B3PW91 run on Sn2GeSi5 [Pm] finished: computed lowest direct bandgap = 1.059 eV
PET-MAD-S 1.6 (machine-learned potential) run on cubic gallium(III) antimonide finished: bulk modulus K = 49 GPa [lab value: bulk modulus = 57 GPa]
PBE run on MnP-type zirconium monotelluride, -0.5% strain applied along the [100] axis finished: maximum first-shell bond length around zirconium = 3.255 Å, avg. transverse strain ε_T = 0.212 %
PBE run on niobium(III) nitride (NbN) [Fm-3m] finished: volume = 10.8 A^3/atom [lab value: volume = 10.50 Å³/atom (diffraction)]